{"compound": "Ag2AlGaS4", "space_group": "I-4", "method": "HSE06 hybrid DFT", "calculated band gap [eV]": 2.73}
{"compound": "AsSeO", "space_group": "I4/mmm", "method": "r2SCAN meta-GGA", "density [g/cm³]": 5.677, "mean distance to the nearest neighbour [Å]": 2.208, "lattice constant a [Å]": 3.666, "lattice constant c [Å]": 14.79, "mean distance from the As site to its 4 nearest neighbours [Å]": 2.149}
{"compound": "chalcopyrite AgInSe2", "method": "r2SCAN meta-GGA", "lowest optical phonon at the zone centre (negative if imaginary) [cm⁻¹]": 24.21}
{"compound": "Ga4AlSb5", "space_group": "I-4", "method": "DFT-LDA", "elastic constant C13 [GPa]": 40.16, "elastic constant C33 [GPa]": 88.61, "elastic constant C44 [GPa]": 42.86, "Poisson's ratio (Hill average)": 0.248, "Vickers hardness (empirical estimate) [GPa]": 5.148, "longitudinal speed of sound in a polycrystal [km/s]": 4.323}
{"compound": "CdHgZn2Te4", "space_group": "Cm", "system": "+1% uniaxial deformation along [100]", "method": "HSE06 hybrid DFT", "volume [Å³ per atom]": 32.2}
{"compound": "Cd2In3GaO8", "space_group": "R-3m", "method": "r2SCAN+D4", "calculated band gap [eV]": 1.65}
{"compound": "CaMg2AsP", "space_group": "P3m1", "system": "1 + 1 superlattice", "method": "PBEsol+D3(BJ)", "remark": "doubtful: it includes the strain energy of another functional's geometry", "formation energy [eV per atom]": -0.96}
{"compound": "Bi2Sn3As6", "space_group": "R3m", "method": "r2SCAN meta-GGA", "density of states within about 0.4 eV of the Fermi level [states/eV per atom]": 0.253}
{"compound": "PtRhIn2", "space_group": "P4/mmm", "method": "DFT (PBEsol)", "elastic constant C33 [GPa]": 215.1, "elastic constant C44 [GPa]": 66.36, "Drude plasma energy (mean over directions) [eV]": 6.245, "Drude plasma energy (in the basal plane) [eV]": 5.112, "Drude plasma energy (along c) [eV]": 8.046, "resistivity times mean free path, ρλ (mean over directions) [10⁻¹⁶ Ω m²]": 11.91}
{"compound": "Y2NiZnC", "space_group": "P4/mmm", "method": "r2SCAN meta-GGA", "resistivity times mean free path, ρλ (along c) [10⁻¹⁶ Ω m²]": 10.47}
{"compound": "InGa4N5", "space_group": "R3m", "method": "PET-MAD-S 1.6+D3(BJ) (machine-learned potential)", "shear modulus (Hill average) [GPa]": 91.70, "Young's modulus (Hill average) [GPa]": 235.0, "elastic constant C11 [GPa]": 326.8, "elastic constant C12 [GPa]": 111.2, "elastic constant C13 [GPa]": 88.62, "elastic constant C33 [GPa]": 383.4}
{"compound": "MgRhCuGa", "space_group": "Pmmm", "method": "r2SCAN+SOC", "density of states within about 0.2 eV of the Fermi level [states/eV per atom]": 0.435, "mean Fermi velocity [10⁵ m/s]": 5.803}
{"compound": "ZnAl3", "space_group": "P-6m2", "method": "DFT-LDA", "formation energy [eV per atom]": 0.05}
{"compound": "KSrI3", "space_group": "Cmcm", "method": "DFT (PBEsol)", "volume [Å³ per atom]": 42.2}
{"compound": "SrLi2S2", "space_group": "P-3m1", "method": "DFT-LDA", "electron effective mass [electron masses]": 0.65}
{"compound": "WP2", "space_group": "Cmc2_1", "system": "+6.75% shear, axes [010] and [100]", "observed": "unstrained WP2 (Cmc21): band gap = 0 eV (a metal, no gap)", "method": "AM05", "calculated band gap [eV]": 0.00}
{"compound": "MgHg2Se2Te", "space_group": "Imm2", "method": "vdW-DF-cx", "remark": "without LO-TO splitting", "highest zone-center phonon [cm⁻¹]": 291}
{"compound": "2H-BaNiO3", "system": "-3% uniaxial deformation along [0001]", "method": "DFT-LDA", "lowest optical phonon at the zone centre (negative if imaginary) [cm⁻¹]": 53.75}
{"compound": "Y2CuPt", "space_group": "Fm-3m", "method": "r2SCAN meta-GGA", "volume [Å³ per atom]": 20.9}
{"compound": "Ga2NSb", "space_group": "Pmc2_1", "system": "-1.2% uniaxial deformation along [100]", "method": "r2SCAN meta-GGA", "longest distance from Sb to its first shell of neighbours [Å]": 2.688, "mean transverse strain [%]": 0.374}
{"compound": "η-AuSn4", "space_group": "Ccce", "method": "HSE06 hybrid DFT", "density of states within about 0.2 eV of the Fermi level [states/eV per atom]": 0.386}
{"compound": "NaCuO", "space_group": "I4/mmm", "method": "DFT (PBEsol)", "lowest optical phonon at the zone centre (negative if imaginary) [cm⁻¹]": 73.07, "mean lattice thermal conductivity at 300 K [W/(m K)]": 4.308, "lattice thermal conductivity across the c axis at 300 K [W/(m K)]": 4.334, "lattice thermal conductivity along the c axis at 300 K [W/(m K)]": 4.258, "mean lattice thermal conductivity at 300 K with a single isotope of each element [W/(m K)]": 4.337}
{"compound": "WS", "space_group": "I4_1md", "method": "optB86b-vdW", "density of states within about 0.2 eV of the Fermi level [states/eV per atom]": 0.693, "mean Fermi velocity [10⁵ m/s]": 4.364}
{"compound": "MoGeO2", "space_group": "R-3m", "system": "-3% uniaxial deformation along [11-20]", "method": "SevenNet-0 (machine-learned potential)", "remark": "without LO-TO splitting", "highest zone-center phonon [cm⁻¹]": 599}
{"compound": "MoCu4Al3", "space_group": "P4/mmm", "method": "r2SCAN+rVV10", "formation energy [eV per atom]": -0.08}
{"compound": "Mg3MoP4", "space_group": "Pmn2_1", "method": "optB86b-vdW", "remark": "doubtful: it includes the strain energy of another functional's geometry", "formation energy [eV per atom]": -0.29}
{"compound": "SrCa2F6", "space_group": "P-31m", "method": "PET-MAD-S 1.6+D3(BJ) (machine-learned potential)", "elastic constant C44 [GPa]": 35.60, "Poisson's ratio (Hill average)": 0.323, "longitudinal speed of sound in a polycrystal [km/s]": 5.233, "transverse speed of sound in a polycrystal [km/s]": 2.675, "elastic Debye temperature [K]": 349.3}
{"compound": "BaAgO2", "space_group": "Cmmm", "method": "DFT (PBEsol)", "volume [Å³ per atom]": 17.2}
{"compound": "LiO", "space_group": "P-6m2", "observed": "LiO (P63/mmc): volume = 8.37 Å³/atom (diffraction)", "method": "DFT (PBEsol)", "volume [Å³ per atom]": 8.2}
{"compound": "Co2TiAl", "space_group": "P4/mmm", "observed": "Co2TiAl (Fm-3m): saturation moment per atom = 0.1875 μB (5 K, SQUID magnetometry)", "method": "PBEsol+SOC", "magnetic moment [μB per atom]": 0.18}
{"compound": "Ti6NbMoC4", "space_group": "R3m", "method": "r2SCAN meta-GGA", "density of states within about 0.4 eV of the Fermi level [states/eV per atom]": 0.687}
{"compound": "Ti4N3", "space_group": "Cmmm", "system": "-0.75% uniaxial deformation along [010]", "method": "r2SCAN meta-GGA", "density of states within about 0.2 eV of the Fermi level [states/eV per atom]": 0.500, "energy relative to the unstrained cell [meV/atom]": 0.562, "uniaxial stress, positive in tension [GPa]": -2.246}